DFT results

r2SCAN run on YBiO3 [Pnma] finished: mean atomic volume = 15 Å3/atom
r2SCAN run on TixHf1−xP2 (x = 0.75) [Pnma], random alloy finished: mean atomic volume = 15 Å3/atom
r2SCAN+rVV10 run on C5H3CoN8NaO2 [C2/c] finished: mean atomic volume = 12 Å3/atom; vs experiment: volume = 12.08 Å³/atom (293 K, diffraction)
r2SCAN run on Co1−xCux (x = 0.254) [Fm-3m], random alloy finished: mean atomic volume = 11 Å3/atom
r2SCAN run on Ni2LuO4 [Fd-3m] finished: mean atomic volume = 11 Å3/atom
r2SCAN run on LaxY1−xVO4 (x = 0.125) [I41/amd], random alloy finished: mean atomic volume = 14 Å3/atom
r2SCAN run on PrAsSe [P4/nmm] finished: mean atomic volume = 25 Å3/atom
r2SCAN run on ScSi1−xGax (x = 0.267) [Cmcm], random alloy finished: mean atomic volume = 19 Å3/atom
r2SCAN+rVV10 run on Ag2BeSnTe4 [I-42m] finished: mean atomic volume = 30 Å3/atom
r2SCAN run on La1.792Lu0.208O3 [Ia-3], random alloy finished: mean atomic volume = 18 Å3/atom
r2SCAN run on In2CuAgS4 [I-4] finished: mean atomic volume = 23 Å3/atom
r2SCAN run on CuIn0.75Ga0.25Se2 [I-42d], random alloy finished: mean atomic volume = 24 Å3/atom
r2SCAN+U run on Sr3Fe3Nb0.8Sb0.2Si2O14 [P321], random alloy finished: mean atomic volume = 13 Å3/atom
r2SCAN run on NbxTa1−xAl3 (x = 0.25) [I4/mmm], random alloy finished: mean atomic volume = 16 Å3/atom
r2SCAN run on MgxPt1−xS (x = 0.933) [Fm-3m], random alloy finished: mean atomic volume = 18 Å3/atom
r2SCAN run on MoSi2-type Ti2Zn [I4/mmm] finished: mean atomic volume = 16 Å3/atom
r2SCAN run on defect chalcopyrite ZnGa2Se4 [I-4] finished: mean atomic volume = 24 Å3/atom
r2SCAN run on gadolinium pyrosilicate [P21/c] finished: mean atomic volume = 12 Å3/atom; vs experiment: Gd2Si2O7 (P-1): volume = 12.29 Å³/atom (diffraction)
r2SCAN run on V9Te8 [P1] finished: mean atomic volume = 23 Å3/atom
r2SCAN+rVV10 run on zinc-blende cadmium telluride finished: mean atomic volume = 35 Å3/atom; vs experiment: volume = 34.01 Å³/atom (diffraction)
r2SCAN+U run on SrNiF6 [R-3m] finished: mean atomic volume = 12 Å3/atom; vs experiment: volume = 12.02 Å³/atom (diffraction)
r2SCAN run on GaP1−xNx (x = 0.067) [P63mc], random alloy finished: mean atomic volume = 20 Å3/atom
r2SCAN run on Ti4Ag2O9 [C2/m] finished: mean atomic volume = 12 Å3/atom
r2SCAN run on ScxTa1−xCoGe (x = 0.5) [Pnma], random alloy finished: mean atomic volume = 15 Å3/atom
r2SCAN run on MnAl1−xIrx (x = 0.25) [P4/mmm], random alloy finished: mean atomic volume = 14 Å3/atom
r2SCAN run on Ba4Nb0.75Ta1.25O9 [P63/m], random alloy finished: mean atomic volume = 18 Å3/atom
r2SCAN+rVV10 run on 1T-zirconium disulfide [P-3m1] finished: mean atomic volume = 23 Å3/atom
r2SCAN+U run on Ni0.25Mn0.75MoO4 [P2/c], random alloy finished: mean atomic volume = 11 Å3/atom
r2SCAN run on alpha-copper niobate finished: mean atomic volume = 11 Å3/atom; vs experiment: volume = 11.35 Å³/atom (diffraction)
r2SCAN run on Ta1.5V0.5O5 [C2/c], random alloy finished: mean atomic volume = 12 Å3/atom
r2SCAN run on Fe0.75Mn0.25Al6 [Cmcm], random alloy finished: mean atomic volume = 15 Å3/atom
r2SCAN+rVV10 run on NbTa2Se2S4 [Cm] finished: mean atomic volume = 21 Å3/atom